Computed values

compound; space group; observed; method; result
SrGeO3; R32; SrGeO3 (cubic perovskite, Pm-3m): band gap 2.7 eV; PW91; computed band gap 1.24 eV
Ag4CuNiSn2; Pmm2, No. 25; -; MACE-MPA-0 (machine-learned potential); bulk modulus 83 GPa